First-principles data

* Si: the Si(001) surface with 1 C, 2 O and 3 H added, structure 9a87b7: PBEsol energy difference ΔE with respect to the starting configuration -0.59 eV
* RuSn (P6/mmm, #191): r2SCAN meta-GGA density 9.24 g/cm3, decomposition energy (negative if stable) 120 meV atom⁻¹, E_coh 4.78 eV/atom, electronic density of states at the Fermi level N(EF) 0.72 per eV per atom
* ThIr3B2 (P6/mmm, #191), (10-11)-oriented surface: r2SCAN meta-GGA surface energy γ 1.8 J m⁻²
* SrZnF4 (Cmc21, #36): r2SCAN meta-GGA density 4.64 g/cm3, decomposition energy (negative if stable) 15 meV atom⁻¹, E_coh 4.53 eV/atom
* LuRe2BC (Cmcm, #63), pH: 7: a Pourbaix diagram (r²SCAN, with tabulated energies of ions and oxides) aqueous decomposition free energy ΔG_pbx at 0 V and pH 7 1.46 eV/atom, mole fraction of constituent elements other than O and H leached or evolved as gas at 0 V, pH 7 60 %, PBR based on oxygen-containing solid products (pH 7, 0 V) 0.0
* ThTa8Ru (P4/nmm, #129), spin polarisation off: r2SCAN meta-GGA formation energy per atom -0.1 eV/atom
* Sr5La7Cu12O36 (C2), compare: mixture: RPBE against the same mixture ΔE_RPBE vs. competing-phase mixture 95 meV atom⁻¹
* LaIr (Cmcm, #63): r²SCAN+rVV10 formation energy per atom -0.7 eV/atom
* 10^18.15 cm⁻³ P-doped ZnTe from growth at 750 °C and anion share 0.42: HSE (33% exchange) with PBEsol spin-orbit shift acceptor ionization energy 0.0447 eV
* Pt3Cu2Zn (P-3m1, #164): r2SCAN meta-GGA calculated bandgap energy 0.0 eV
* ThOCl2 (R3m): r²SCAN+rVV10 total magnetic moment per atom 0.0 μ_B/atom
* AcPt2Pb2 (P4/nmm, #129), (100)-oriented surface: r2SCAN meta-GGA electron work function 3.5 eV
* tetragonal potassium hexafluoroantimonate(V) (P42/mcm, #132): r2SCAN meta-GGA density 3.43 g/cm3, decomposition energy (negative if stable) -241 meV atom⁻¹, E_coh 3.86 eV/atom; vs experimental value: KSbF6 (cubic, Ia-3): density = 3.457 g/cm³
* 1T-titanium(IV) sulfide: r²SCAN+D4 total magnetic moment per atom 0.0 μ_B/atom
* yuanjiangite (AuSn): DFT (PBE) total magnetic moment per atom 0.0 μ_B/atom
* KScCu2Sn2 (R-3m, #166): r2SCAN meta-GGA density 4.92 g/cm3, decomposition energy (negative if stable) 115 meV atom⁻¹, E_coh 3.51 eV/atom, electronic density of states at the Fermi level N(EF) 0.45 per eV per atom